Computed values

formula & symmetry & system & observed & method & remark & result \\
\hline
trigonal Ni$_2$AgGa$_2$ & P$\bar{3}$m1 & - & - & DFT (PBEsol) & without LO-TO splitting & highest-frequency Γ mode without LO–TO splitting 268 cm-1 \\
Ba3SrBr4I4 & I4mm & - & - & r2SCAN meta-GGA & - & electron effective mass 0.50 m0 \\
monoclinic Y$_2$Cu$_3$In & Cm & - & - & DFT (PBEsol) & - & calculated energy band gap 0.00 eV \\
pseudocubic Si$_3$P$_4$ & P$\bar{4}$3m & - & Si3P4 (P-43m): highest zone-centre phonon = 494 cm⁻¹ (nanostructure, infrared absorption) & DFT (PBEsol) & without LO-TO splitting & highest-frequency Γ mode without LO–TO splitting 507 cm-1 \\
cubic W$_2$ZnO$_4$ & Fd$\bar{3}$m & (111) in-plane biaxial strain of -0.75% & - & vdW-DF3-opt2 & - & average DOS within approximately ±0.4 eV of the Fermi level 0.400 states/eV per atom \\
Rb2Cd2SnTe4 & C2/m & on the lattice of Cs2Cd2SnTe4 & - & HSE06 hybrid DFT & - & calculated direct band gap 1.857 eV \\
cubic Ti$_3$InB & Pm$\bar{3}$m & - & - & r²SCAN+SOC & - & average DOS within approximately ±0.2 eV of the Fermi level 0.661 states/eV per atom \\
ZnB2GeO6 & #148 & - & - & AM05 & without LO-TO splitting & highest-frequency Γ mode without LO–TO splitting 1253 cm-1 \\
triclinic SiGeTe$_2$I$_2$ & P$\bar{1}$ & - & - & rVV10 & doubtful: it relaxed to a cell whose proportions differ from the given one's by over 8% & Voigt–Reuss–Hill shear modulus 9.80 GPa; modulus of elasticity (Hill average) 25.30 GPa; frequency of the highest optical mode at Γ in the computed cell 375.2 cm-1; alloy formation enthalpy from the C2/m parent compounds SiTeI and GeTeI 3.299 meV/atom; ν (Hill average) 0.291 \\
stibnite Sb2S3 & Pnma & +4.5% biaxial strain in the (001) plane & unstrained Sb2S3 (Pnma): smallest direct gap = 1.72 eV (single crystal, optical absorption) & rVV10 & - & calculated direct band gap 0.907 eV \\
cubic Rb$_2$NaBaF$_6$ & Fm$\bar{3}$m & - & - & HSE06 hybrid DFT & - & lowest ω$_{opt}$(Γ) (< 0 if imaginary) -240.8 cm-1 \\
tetragonal ZrTa$_2$W$_3$ & P4/mmm & - & - & MS1 & - & average DOS within approximately ±0.2 eV of the Fermi level 0.951 states/eV per atom \\